When Ga2LiPd [No. 225] is calculated with DFT (PBEsol), the mean atomic volume is 14.1 Å³/atom. Experiment gives it a volume of 13.87 Å³/atom (diffraction). When Rb [Im-3m] is calculated with MACE-MPA-0 (machine-learned potential), the mean atomic volume is 88.4 Å³/atom. Experiment gives Rb (Im-3m) a volume of 88.23 Å³/atom (77 K, diffraction). When rock-salt lanthanum phosphide is calculated with PET-OMAD-S (machine-learned potential), the mean atomic volume is 26.9 Å³/atom. In experiments on LaP (Fm-3m), the volume is 27.18 Å³/atom (diffraction). We ran PET-MAD-S 1.6 (machine-learned potential) on body-centered cubic molybdenum (under an applied pressure of 5 GPa) and found that its mean atomic volume is 15.4 Å³/atom. When Mo (Im-3m) at ambient pressure is measured, the volume is 15.58 Å³/atom (diffraction). We ran DFT-LDA on Heusler InPd2Sc and found that its mean atomic volume is 16.5 Å³/atom. We ran PET-OMAD-S (machine-learned potential) on hexagonal close-packed lutetium and found that its mean atomic volume is 27.0 Å³/atom. When Lu (P63/mmc) is measured, the volume is 29.50 Å³/atom (diffraction). When TiSe2 (titanium diselenide) [No. 60] is calculated with GFN1-xTB (tight binding) (remark: doubtful: it relaxed to a cell whose proportions differ from the given one's by over 8%), the mean atomic volume is 19.9 Å³/atom. In the lab, TiSe2 (P-3m1) shows a volume of 21.80 Å³/atom (diffraction). We ran r2SCAN meta-GGA on cubic boron arsenide (-2.4% (111) biaxial strain) and found that its mean atomic volume is 13.1 Å³/atom. In the lab, unstrained BAs (F-43m) shows a volume of 13.63 Å³/atom (diffraction). When 3C-silicon carbide (+4.5% (110) biaxial strain) is calculated with RPBE, the mean atomic volume is 11.5 Å³/atom. In the lab, unstrained SiC (F-43m) shows a volume of 10.35 Å³/atom (diffraction). We ran r2SCAN meta-GGA on GeVW [No. 107] and found that its mean atomic volume is 14.4 Å³/atom. We ran PET-MAD-S 1.6 (machine-learned potential) on AsRbSn [No. 186] and found that its mean atomic volume is 33.5 Å³/atom. When AlBaGe [No. 187] is calculated with DFT (PBEsol), the mean atomic volume is 27.5 Å³/atom. We ran DFT-LDA on C2SiTa [No. 156] and found that its mean atomic volume is 12.0 Å³/atom. We ran PBE+D3 on zinc-blende GaSb [F-43m] (+1.2% biaxial strain in the (001) plane) and found that its mean atomic volume is 29.7 Å³/atom. We ran DFT (PBEsol) on hcp magnesium and found that its mean atomic volume is 22.5 Å³/atom. Experiment gives it a volume of 23.79 Å³/atom (diffraction). We ran DFT-LDA on half-Heusler NiSiTi and found that its mean atomic volume is 13.6 Å³/atom. In experiments on NiSiTi (Pnma), the volume is 13.19 Å³/atom (diffraction). When Zr3NbC4 [Pm-3m] is calculated with DFT (PBEsol), the mean atomic volume is 12.2 Å³/atom. When HgAl2Te4 [I-4] is calculated with DFT-LDA, the mean atomic volume is 30.5 Å³/atom. We ran DFT (PBEsol) on BaHg [Pm-3m] and found that its mean atomic volume is 34.1 Å³/atom. We ran TPSS on ordered Ga0.5In0.5N [No. 166] and found that its mean atomic volume is 11.2 Å³/atom. When zinc-blende gallium phosphide [No. 216] is calculated with GFN1-xTB (tight binding), the mean atomic volume is 22.5 Å³/atom. When it is measured, the volume is 20.24 Å³/atom (diffraction). When BMoW [No. 156] is calculated with PET-OMat-S (machine-learned potential), the mean atomic volume is 13.0 Å³/atom. When bcc niobium is calculated with PBE+SOC, the mean atomic volume is 18.3 Å³/atom. Experimentally, Nb (Im-3m) has a volume of 18.56 Å³/atom (diffraction). We ran PET-OMat-S (machine-learned potential) on inverse perovskite lithium barium fluoride (under an applied pressure of 4 GPa) and found that its mean atomic volume is 12.6 Å³/atom. We ran DFT (PBEsol) on K2PtBr4 (potassium tetrabromoplatinate(II)) [No. 123] and found that its mean atomic volume is 33.2 Å³/atom. When CInTa3 [No. 221] is calculated with DFT (PBEsol), the mean atomic volume is 16.0 Å³/atom. We ran Stillinger-Weber (force field) on zinc-blende mercury selenide [No. 216] and found that its mean atomic volume is 28.1 Å³/atom. As measured, it has a volume of 28.07 Å³/atom (diffraction). When AuCu3-type LaPd3 is calculated with DFT (PBE), the mean atomic volume is 18.9 Å³/atom. In experiments on it, the volume is 18.85 Å³/atom (diffraction). When zinc-blende indium phosphide (+0.75% (111) biaxial strain) is calculated with Vashishta (force field), the mean atomic volume is 25.5 Å³/atom. In the lab, unstrained InP (F-43m) shows a volume of 25.41 Å³/atom (diffraction). When ordered Mg0.5Cd0.5S [No. 156] (+1.5% uniaxial strain parallel to [0001]) is calculated with PBE+D3(BJ), the mean atomic volume is 23.7 Å³/atom. We ran PET-OMat-S (machine-learned potential) on Mg3Sb2 [P-3m1] and found that its mean atomic volume is 26.5 Å³/atom. Measurements on it find a volume of 26.18 Å³/atom (diffraction). We ran MACE-MPA-0 (machine-learned potential) on C2HfSi [No. 160] and found that its mean atomic volume is 13.5 Å³/atom.